DFT results

DFT (PBEsol) gives GeSi3 (R3m) (+0.75% biaxial strain in the (0001) plane) (remark: without LO-TO splitting) a top zone-centre optical mode of 483 cm⁻¹. Experiment gives Si0.75Ge0.25 (diamond-type random alloy, Fd-3m) a highest zone-centre phonon of 502 cm⁻¹ (film, 300 K, Raman scattering).
DFT (PBEsol) gives an isolated sheet of MoReS4 (with the lattice vectors of MoReSe4) a density of states within about 0.2 eV of the Fermi energy of 0.542 states/eV per atom.
DFT-LDA gives Zn3GaN (Pm-3m, No. 221) a density of states within about 0.2 eV of the Fermi energy of 0.490 states/eV per atom.
DFT (PBEsol) predicts that Ti3VSi4 (Pm, No. 6) (at 20 GPa) has a cell parameter a of 4.774 Å, a b lattice parameter of 3.513 Å, a unit-cell parameter c of 6.074 Å, a theoretical density of 5.003 g/cm3, a mean nearest-neighbour distance of 2.374 Å and a shortest bond length from Ti to its first coordination sphere of 2.423 Å.
DFT (PBEsol) gives CsRbSn2Cl6 (P4/mmm, No. 123) a cell parameter a of 5.495 Å, a unit-cell parameter c of 11.00 Å, a theoretical density of 3.342 g/cm3, a mean nearest-neighbour distance of 2.970 Å, a shortest bond length from Rb to its first coordination sphere of 3.853 Å and a longest Rb–X distance (X = first-shell neighbor) of 3.885 Å.
DFT (PBEsol) gives W3ReO12 (P4/mmm, No. 123) an average volume per atom of 13.7 Å3/atom.
hybrid DFT (HSE06) gives Sc3InN4 (Cmmm) a theoretical E_gap of 1.88 eV.
DFT (PBEsol) predicts that wurtzite gallium(III) nitride (-1.5% [0001] uniaxial strain) has a cell parameter a of 3.192 Å, a unit-cell parameter c of 5.108 Å, a theoretical density of 6.168 g/cm3, a mean nearest-neighbour distance of 1.940 Å, a shortest bond length from Ga to its first coordination sphere of 1.940 Å and a longest Ga–X distance (X = first-shell neighbor) of 1.943 Å. When unstrained GaN (2H, P63mc) is measured, a = 3.19, c = 5.18 Å. When unstrained GaN (hexagonal, P63mc) is measured, the density is 6.1 g/cm³ (293 K).
PBE+D3(BJ) gives Na2H3CO4F (P2_1/m, No. 11) a CBM effective mass of 0.59 m_0.
CHGNet 0.3.0 (machine-learned potential) gives MnGe2 (I4/mcm, No. 140) a minimum optical phonon frequency ω_min at the Γ point (imaginary modes negative) of -33.25 cm⁻¹.
DFT (PBE) gives Li2CuW2O8 (P-1, No. 2) (uniaxially strained by +3% along [100], zero transverse strain) a largest atomic spin magnetic moment of 0.599 Bohr magnetons, a strain energy of 4.962 meV atom⁻¹ and an applied uniaxial stress (σ > 0 for tension) of 4.969 GPa. Measurements on unstrained Li2CuW2O8 (P-1) find an ordered moment of 0.65 μB (for Cu, 1.5 K, neutron powder diffraction).
hybrid DFT (HSE06) predicts that Pb10S9Se (C2/m, No. 12) (+4.5% [001] uniaxial strain) (remark: doubtful: the cell's symmetry or starting geometry may have kept it from a lower structure) has a theoretical E_gap of 0.61 eV.
DFT (PBE) predicts that HfZr2Si3C6 (P31m, No. 157) has a theoretical density of 5.336 g/cm3, a mean nearest-neighbour distance of 1.961 Å, a cell parameter a of 5.858 Å, a unit-cell parameter c of 5.416 Å and an average distance from the Zr site to its 4 nearest neighbors of 2.149 Å.
DFT (PBE) predicts that YVAl6 (Cmmm, No. 65) (Amm2 ordered phase, 80% dissimilar pairs) (remark: doubtful: it includes the strain energy of another functional's geometry) has an energy relative to the ordered I4mm structure of 24.72 meV atom⁻¹.
DFT (PBE) predicts that PbTiO3 (PTO) (Amm2, No. 38) has a cell parameter a of 3.909 Å, a b lattice parameter of 5.690 Å, a unit-cell parameter c of 5.846 Å, a theoretical density of 7.740 g/cm3 and a mean nearest-neighbour distance of 1.984 Å. When PbTiO3 (perovskite, P4mm) is measured, the density is 8.014 g/cm³ (from unit-cell volume).
DFT (PBE) predicts that RuCo2NiSi8 (P4/mmm, No. 123) (remark: doubtful: it includes the strain energy of another functional's geometry) has a ΔEf of -0.34 eV per atom.